| Crystal | Space group | System | Functional | Computed bandgap [eV] | experiment |
|---|---|---|---|---|---|
| Y2Nb2C3 | C2/m | (001) surface, 10.9 Å film | v2-sregTM | 0.00 | - |
| ScZrZn3 | - | (010) slab, thickness: approx. 13 Å, indexing: ordered cell | GAM | 0.00 | - |
| Ba2YInAg2S2Se4 | C2/m | - | RS-DDH | 1.45 | - |
| Au4InSi(100) slab | P-1 | film 8.9 angstroms in thickness | HSE06 | 0.00 | - |
| Sc2Pt4AlGe | Amm2 | (010) surface, 7.0 Å film | HSE06 | 0.00 | - |
| PtSbAs | P213 | - | sX-LDA | 0.00 | - |
| ordered GaP0.5As0.5(010) slab | P21/m | film 13.7 angstroms in thickness | r²SCAN+SOC | 0.76 | bulk GaP0.5As0.5 (alloy, F-43m): band gap = 2.0 eV (300 K) |
| Pt3Cu4(100) slab | C2/m | film 15.6 angstroms in thickness | HSE06 | 0.00 | - |
| Nb3W2 | C2/m | - | HSE06 | 0.00 | - |
| Co5NiAl6 | P2/m | - | vdW-DF-C09 | 0.00 | - |
| Ba3Pb5 | Cmcm | - | PBEsol | 0.00 | - |
| Ti5Al | Cmmm | - | r²SCAN | 0.00 | - |
| Pd3In | Fmmm | - | LAK | 0.00 | - |
| HfZr2TiTe8 | P2/m | 2D form, 1-layer | HSE06+D3(BJ) | 0.00 | - |
| Nb2Cu3Al(10-10) slab | P63/mmc | film 4.3 angstroms in thickness | PBEsol | 0.00 | - |
| Hf3NbAl2C2 | P3m1 | - | HISS | 0.00 | - |